At the EAM (force field) level, AgCu5Al2 (space group R-3m) (remark: without LO-TO splitting) shows a top zone-centre optical mode of 261 cm^-1. According to DFT (r2SCAN), Al2Zr2O7 (space group C2/m) has an a of 7.569 angstrom, a unit-cell edge length b of 7.300 angstrom, a lattice parameter c of 5.233 angstrom, a theoretical density of 4.197 g/cc, an average distance from each atom to its closest neighbor of 1.809 angstrom and a β (conventional cell) of 107.5 degrees. At the rev-vdW-DF2 level, 4H-SiC (space group P63mc) shows a cell volume per atom of 10.4 A^3/atom. As measured, SiC (R3m) has a volume of 10.33 Å³/atom (diffraction). According to MACE-MPA-0 (machine-learned potential), SnSiO4 (space group P21212) has a G_H of 118.2 GPa, a VRH Young's modulus of 302.6 GPa, a ν_H of 0.280, a polycrystalline longitudinal sound velocity of 8.136 km s⁻¹, a transverse wave speed c_T in a polycrystalline solid of 4.498 km s⁻¹ and a θ_D^el of 692.9 K. According to MACE-MPA-0 (machine-learned potential), CaZrP2 (space group R-3m) has a cell volume per atom of 21.3 A^3/atom. At the DFT (PBE) level, fcc Pd (at 10 GPa) shows a cell volume per atom of 14.5 A^3/atom. As measured, Pd (Fm-3m) at ambient pressure has a volume of 14.71 Å³/atom (diffraction). According to DFT (LDA), NbS2Cl2 (space group C2/m) (-1.6% uniaxial strain along [100]) has a strain energy of 1.159 meV per atom and a tension-positive uniaxial stress of -1.205 GPa. At the DFT (r2SCAN) level, CoPdSbAs (space group Pmm2) shows a cell volume per atom of 17.0 A^3/atom. At the SevenNet-l3i5 (machine-learned potential) level, Cu2NbBiO6 (space group R-3) (remark: without LO-TO splitting) shows a top zone-centre optical mode of 648 cm^-1. At the PET-OMat-S (machine-learned potential) level, Mn2NiAuPb2 (space group R3m) shows a lowest ω_opt(Γ) (< 0 if imaginary) of 47.31 cm^-1. According to DFT (r2SCAN), Rb2PtC2 (space group P-3m1) (on the lattice of K2PtC2) has an electron band mass of 0.32 m_e. According to DFT (PBE), Y3CdAlS7 (space group P63) (-0.75% biaxial strain in the (0001) plane) (remark: doubtful) has a directionally averaged hole effective mass (harmonic mean) of 0.850 m_e. At the DFT (PBEsol) level, Cs2Pt3S2Se2 (space group Fmm2) (-2% biaxial strain in the (001) plane) (remark: doubtful) shows an electron band mass of 0.95 m_e. According to rSCAN, CdCo6Ge6 (space group P6/mmm) has a DOS within ~0.4 eV of E_F of 0.512 states/eV per atom. At the EAM (force field) level, Co2Fe3 (space group R-3m) shows a cell volume per atom of 11.4 A^3/atom. According to DFT (PBEsol), Si2CGe (space group Cm) has an a of 18.45 angstrom, a unit-cell edge length b of 3.430 angstrom, a lattice parameter c of 6.022 angstrom, a theoretical density of 3.895 g/cc, an average distance from each atom to its closest neighbor of 2.018 angstrom and a β (conventional cell) of 109.0 degrees.